moganite (SiO2): calculated and measured properties

Volume: expt.: 12.67 Å³/atom (298 K, diffraction) | calculated: Tersoff (force field) 14.09 Å³/atom; SevenNet-l3i5 (machine-learned potential) 13.86 Å³/atom; DFT (LDA) 11.53 Å³/atom; DFT-HSE06 13.46 Å³/atom; DFT-PBEsol 13.03 Å³/atom; non-SCC DFTB (tight binding) 12.55 Å³/atom; SevenNet-0 (machine-learned potential) 13.87 Å³/atom; DFT-PBE 13.71 Å³/atom; PET-MAD-S 1.6 (machine-learned potential) 12.66 Å³/atom; DFT-r2SCAN 12.65 Å³/atom; PBEsol+D3(BJ) 11.27 Å³/atom; TM 12.04 Å³/atom; SevenNet-0+D3(BJ) (machine-learned potential) 12.58 Å³/atom; r2SCAN+D3(BJ)-ATM 12.32 Å³/atom